Crystal; Space group; System; Method; Remark; Result; experimental value
YV2Sn2; I4/mmm; -; SevenNet-0 (machine-learned potential); -; lowest zone-centre optic mode frequency (negative when imaginary) -29.02 cm^-1; -
magnesium titanium oxide Mg₆TiO₈; Fm-3m; +1.5% axial strain in the [001] direction; SevenNet-0 (machine-learned potential); -; "E_strain 0.993 meV per atom; uniaxial stress (tension positive) 2.004 GPa"; -
NaAg2BiBr4Cl2; P1; -; DFT (r2SCAN); -; ΔHf -1.03 eV per atom; -
ordered HgTeSe₁.₅S₀.₅; Cm; (001) biaxial strain, ε∥ = +1.5%, ε⊥ = 0; HSE06+D3(BJ); -; "calculated direct band gap 1.049 eV; E_strain 4.395 meV per atom; avg. in-plane stress (+ = tension) 1.775 GPa"; -
yttrium scandium fluoride YScF₆; Fm-3m; -; mBEEF; -; V/N 18.7 Å3/atom; -
cotunnite-type PbBr2; Pnma; at 2 GPa; DD-r²SCANH; -; calculated energy gap 4.50 eV; PbBr2 (Pnma) at ambient pressure: optical gap 3.97 eV (8 K, polarized reflectance)
Al₆N₂P₃As; P3m1; -; MACE-MPA-0 (machine-learned potential); -; lowest zone-centre optic mode frequency (negative when imaginary) 52.27 cm^-1; -
bismuth arsenate; I4₁/a; -; DFT (LDA); -; V/N 12.2 Å3/atom; volume 12.58 Å³/atom (diffraction)
ordered Ga₀.₅Al₀.₅Sb; P-4m2; -; hybrid DFT (HSE06); -; calculated direct band gap 1.191 eV; -
ordered Ta₀.₅Nb₀.₅PtS₃Se; Cm; biaxially strained by -1.5% in the (001) plane; GFN1-xTB (tight binding); -; V/N 16.6 Å3/atom; -
Sc₅Au intermetallic; C2/m; -; PET-MAD-S 1.6 (machine-learned potential); -; bulk modulus B 62 GPa; -
hexagonal zinc metatitanate; -; biaxially strained by +2.4% in the (0001) plane; DFT (r2SCAN); -; "lattice parameter a 5.193 Å; lattice constant c 13.61 Å; mass density 5.055 g/cc; nearest-neighbor distance averaged over all atoms 1.921 Å; distance from zinc to the closest atom in its first coordination shell 2.042 Å; maximum distance from Zn to its first-shell neighbors 2.264 Å"; "unstrained ZnTiO3 (R-3): density 5.16 g/cm³; unstrained ZnTiO3 (ilmenite, R-3): a = 5.079, c = 13.927 Å"
CsKRb3F5; Cm; -; PET-MAD-S 1.6+D3(BJ) (machine-learned potential); -; bulk modulus B 32 GPa; -
Y2CoNiSe6; R-3; -; HISS+SOC; -; V/N 20.2 Å3/atom; -
Sn2Pb3GeTe6; P1; -; DFT-PBEsol; -; mean interatomic distance between lead and its 6 nearest neighbouring atoms 3.206 Å; -
fcc calcium; Fm-3m; -; DFT (r2SCAN); -; intrinsic resistivity at 300 K 6.1 micro-ohm cm; resistivity 3.36 μΩ cm (polycrystal, 293 K, handbook value)
NiAgCu₃ intermetallic; Imm2; biaxially strained by -1.5% in the (001) plane; hybrid DFT (HSE06); -; "D(E) averaged from about 0.2 eV below to about 0.2 eV above EF 0.278 states/eV per atom; E_strain 2.414 meV per atom; avg. in-plane stress (+ = tension) -1.975 GPa"; -
stannite CuZn₂InS₄; I-42m; -; DFT-PBEsol; -; "lowest zone-centre optic mode frequency (negative when imaginary) 81.21 cm^-1; average lattice thermal conductivity at room temperature 15.90 W/m-K; basal-plane (⊥ c) lattice thermal conductivity at room temperature 15.89 W/m-K; c-axis κ_lat at room temperature 15.93 W/m-K; κl,avg (300 K, no isotope scattering) 16.28 W/m-K"; -
TaPt2; Cmcm; +1.5% shear strain between [001] and [100]; DFT (r2SCAN); without LO-TO splitting; highest Γ-point phonon frequency 181 cm^-1; -
PbCaO2; Pnma; at 8 GPa; DFT-PBEsol; -; "lowest zone-centre optic mode frequency (negative when imaginary) 31.48 cm^-1; direction-averaged optical dielectric constant 6.101; polarization-averaged long-wavelength refractive index 2.470"; -
Zn₅HgS₂Te₄; P3m1; -; HISS; -; calculated direct band gap 0.926 eV; -
Ga₃BP₄; R3m; +2% axial strain in the [0001] direction; DFT-PBEsol; doubtful; "direction-averaged optical dielectric constant 10.83; polarization-averaged long-wavelength refractive index 3.292"; -
barium antimonide Ba₂Sb; I4/mmm; -1.5% [110] uniaxial strain, lateral dimensions fixed; HSE03; doubtful; D(E) averaged from about 0.2 eV below to about 0.2 eV above EF 0.447 states/eV per atom; -
sodium zirconium oxide NaZrO₃; C2/m; -; DFT (LDA); doubtful; hole effective mass (harmonic mean over directions) 5.234 m0; -